Calculations on MoSeTe in P-6m2 with hybrid DFT (HSE06) yield a calculated bandgap of 0.74 eV. Calculations on cubic SrHfO3 in Pm-3m with HSEsol yield a calculated E_g^dir of 5.538 eV. In the lab, SrHfO3 (Pnma) shows a band gap of 6.1 eV (film, spectroscopic ellipsometry). Calculations on P-copper tungsten sulfide (+1.5% isotropic strain within the (001) plane) with PBE+D3(BJ) yield an ε_zz (z normal to the (001) plane) of -0.879 %. With DFT (PBEsol), we obtain for Fe3Mn in Pm-3m (remark: doubtful) an electronic DOS in a window of about ±0.2 eV centered on the Fermi energy of 1.593 states/eV per atom, a mean Fermi velocity ⟨v_F⟩ of 2.835 10⁵ m/s, a VRH shear modulus G of 171.5 GPa, a VRH Young's modulus of 436.1 GPa, an elastic stiffness constant C11 of 447.8 GPa and an elastic stiffness constant C12 of 253.5 GPa.